Li8HfO6 in R-3 was studied in LDA, where its theoretical band-gap energy equals 5.35 eV.
CdHgBeTe3 in P3m1 was studied in HSE06@PBE, where its theoretical band-gap energy equals 1.07 eV.
In experiments on bulk AlSb (zincblende, F-43m), the band gap is 1.58 eV (300 K). B3 AlSb(1 1 0) surface (thickness t = 17.6 Å) was studied in HSE06, where its theoretical band-gap energy equals 1.34 eV.
Within PBE, Ca3NP in Pnma is found to have a theoretical band-gap energy of 1.22 eV.
Within r2SCAN+D4, In2Ga2Te2SeS in Cm is found to have a theoretical band-gap energy of 0.71 eV.
In4AlGaP6 in P1 was studied in HSE06@PBE, where its theoretical band-gap energy equals 1.84 eV.
Within HSE06, a (111)-oriented slab of SrF2 (~10 Å thick, outermost F replaced by Cl) is found to have a theoretical band-gap energy of 6.79 eV.
Within HSE06@PBE, Sr2Cl2BrI in R3m is found to have a theoretical band-gap energy of 5.19 eV.
Within HSE06@PBE, the (100) surface of LaSi2NbO8 in I-4m2 (6.9 Å film) is found to have a theoretical band-gap energy of 4.40 eV.
Measurements on SnSe (alpha phase, Pnma) find a band gap of 1.4 eV (few layers, film, 6 layers, 4.2 K, scanning tunneling spectroscopy). A 2D sheet of α-SnSe in Pnma (3-layer slab) was studied in HSE06@PBE, where its theoretical band-gap energy equals 1.17 eV.
A sheet of 2H-LaBr2 in P63/mmc (3 layers) was studied in PBE+D3(BJ), where its theoretical band-gap energy equals 0.00 eV.
B2NP(11-20) surface in P3m1 (thickness t = 7.2 Å) was studied in revPBE, where its theoretical band-gap energy equals 1.04 eV.
A (100) film of MgFeF4 (about 10 Å thick ({110} on the underlying tetragonal axes)) was studied in PBEsol, where its theoretical band-gap energy equals 0.00 eV.
Experimentally, HfTiO4 (orthorhombic, Pbcn) has an optical gap of 3.42 eV (film, annealed, indirect allowed transition, XPS Hf:Ti 0.38:0.62, optical absorption). Within HSE06, the (100) surface of HfTiO4 in I-4m2 (7.8 Å film) is found to have a theoretical band-gap energy of 4.54 eV.
In experiments on bulk CoP2 (P21/c), the band gap is 0.34 eV (powder, temperature dependence of resistivity). CoP2(0 0 1) surface in P2_1/c (thickness t = 10.2 Å) was studied in r2SCAN0, where its theoretical band-gap energy equals 0.00 eV.
Sc3AlO6 in R3 was studied in HSE06, where its theoretical band-gap energy equals 6.20 eV.
Within PBE, CaGaN in P4/nmm is found to have a theoretical band-gap energy of 0.00 eV.
A 2D sheet of ScSbSe2Te in R3m (1L) was studied in HSE06, where its theoretical band-gap energy equals 1.02 eV.
In experiments on bulk WP2 (Cmc21), the band gap is 0 eV (a metal, no gap). Within r2SCAN, orthorhombic WP2(0 1 0) surface (thickness t = 11.1 Å) is found to have a theoretical band-gap energy of 0.00 eV.
As measured, HfO2 (P21/c) has a band gap of 5.8 eV (monoclinic). monoclinic HfO2 was studied in HSE03, where its theoretical band-gap energy equals 5.29 eV.
A (110)-oriented slab of PbSe (~15 Å thick, outermost Pb replaced by Cd) was studied in PBE (remark: doubtful: the gap is so narrow that the bands may be crossed or inverted), where its theoretical band-gap energy equals 0.10 eV.
Within LDA, ScSi2NbTe8 in Cm is found to have a theoretical band-gap energy of 0.00 eV.
Experiment gives WSi2 (hexagonal, P6222) a band gap of 0.4 eV (film, resistivity vs temperature). Within PBE, tetragonal WSi2(1 1 0) surface (thickness t = 11.4 Å) is found to have a theoretical band-gap energy of 0.00 eV.
A sheet of CdGeSe3 in R3m (2 layers) was studied in r2SCAN, where its theoretical band-gap energy equals 0.00 eV.
As measured, LiCl (Fm-3m) has a band gap of 9.33 eV. rock salt LiCl in Fm-3m was studied in revPBE+D3(BJ), where its theoretical band-gap energy equals 6.97 eV.
A 2D sheet of BiSbTe3 was studied in HSE06@PBE, where its theoretical band-gap energy equals 1.20 eV.
A sheet of InGaSSe in P3m1 (2 layers) was studied in PBE+D3(BJ), where its theoretical band-gap energy equals 1.18 eV.
Within revPBE+SOC, TiNb(1 0 0) surface in Cmmm (thickness t = 4.9 Å) is found to have a theoretical band-gap energy of 0.00 eV.
PrYH6 in P4/mmm was studied in PBEsol, where its theoretical band-gap energy equals 0.00 eV.
WMo(1 0 0) surface in C2/m (thickness t = 13.3 Å) was studied in r2SCAN, where its theoretical band-gap energy equals 0.00 eV.
MgSn2PbO4 in I4mm was studied in PBE+D3(BJ), where its theoretical band-gap energy equals 1.69 eV.
When bulk AgAlO2 (3-layer polytype, R-3m) is measured, the band gap is 3.2 eV (powder, diffuse reflectance). Within HSE06@PBE, delafossite AgAlO2(11-20) surface in R-3m (thickness t = 7.3 Å) is found to have a theoretical band-gap energy of 2.67 eV.